First-principles data

| Compound | Space group | Case | measured | Theory | Remark | Result |
|---|---|---|---|---|---|---|
| chalcopyrite copper aluminium disulphide | - | (1 1 0) slab | - | r2SCAN | - | ionization energy 5.7 eV |
| trigonal Al₂NbTi₃C₂ | P3m1 | - | - | r2SCAN | - | formation energy per atom -0.8 eV/atom |
| tetragonal Pd₇Fe₅ | P4/mmm | - | - | r2SCAN | - | V/N 14 A^3/atom |
| Ca₃PCl₃ perovskite | - | - | - | r2SCAN+rVV10 | - | magnetization M 0.0 μB per atom |
| wurtzite InN | P63mc | - | - | r2SCANh | - | magnetization M 0.0 μB per atom |
| monoclinic Mg₄SiS₆ | Cc | - | - | r2SCAN | - | ρ_calc 2.22 g cm⁻³; energy above the convex hull of competing phases 44 meV/atom; crystal binding energy relative to isolated atoms 4.07 eV/atom |
| C20H4B2F10 | P-1 | (100) surface | - | r2SCAN+rVV10 | - | surface energy per unit area 0.1 J m⁻² |
| orthorhombic KO₂ (potassium hyperoxide) | Immm | - | KO2 (I4/mmm): volume 18.16 Å³/atom (diffraction) | r2SCAN | - | V/N 17 A^3/atom |
| monoclinic Zn₂MgTe₃ | Cc | (3 3 1̄) slab | - | r2SCAN+rVV10 | - | surface energy per unit area 0.4 J m⁻² |
| trigonal CrNdTeO₆ | P3̄1c | - | - | r2SCAN+U | - | bulk modulus B0 154 GPa |
| Ca2Sn3O8 | C2/m | (31-1) surface | - | r2SCAN | - | surface energy per unit area 1.0 J m⁻² |
| Zr3Co8Cu | R3m | - | - | r2SCAN | - | V/N 13 A^3/atom |
| ZnZrN2 | I41/amd | - | - | r2SCAN | - | shear modulus 87 GPa; elastic modulus 226 GPa |
| rhombohedral ZnSnB₂O₆ | R3̄ | - | - | HSE06 | - | theoretical E_gap 5.1 eV |
| tetragonal CdSb₂ | I4₁22 | (3 2 1) slab | - | r2SCAN | may be polar | surface energy per unit area 0.4 J m⁻² |
| Cu3Au-type Ni₃Mn | - | - | band gap 0 eV (ordered fcc, metallic, no gap) | PBEsol+DMFT at 600 K with a fixed double counting, paramagnetic | - | Eg (DMFT, paramagnetic) 0.0 eV; largest unscreened (instantaneous) local moment along one axis within DMFT 3.61 Bohr magnetons; largest long-lived local moment along one axis in paramagnetic DMFT 3.42 Bohr magnetons |
| layered perovskite MoSr₂O₄ | I4/mmm | - | - | r2SCAN | - | formation energy per atom -2.7 eV/atom |
| hexagonal Zn₃Pd₂Sr | P6/mmm | - | - | r2SCAN | - | ρ_calc 7.50 g cm⁻³; crystal binding energy relative to isolated atoms 2.96 eV/atom; DOS(EF) 0.419 per eV per atom |
| BaIn2C2 | P-3m1 | - | - | the Wannier-Mott model (on r2SCAN's masses and permittivity) | by the Wannier-Mott model | theoretical exciton binding energy included in the optical gap 0.00 eV |
| trigonal Na₂MgS₂O₈ | P3̄ | - | - | diffusion Monte Carlo on cohesion (with LDA's fixed nodes) | - | E_coh (DMC) 4.46 eV/atom |
| orthorhombic lutetium nickelate | - | - | - | r2SCAN | - | formation energy per atom -2.5 eV/atom |
| orthorhombic Cu₂KS₃ | Cmcm | (0 1 0) slab | - | r2SCAN | - | surface energy per unit area 0.2 J m⁻² |
| Ba3Sb2O6 | P-1 | - | - | HSE06 | - | theoretical E_gap 3.8 eV |
| hexagonal Ir₃Ca₅O₁₂ | P6̄2m | - | - | r2SCAN | - | V/N 12 A^3/atom |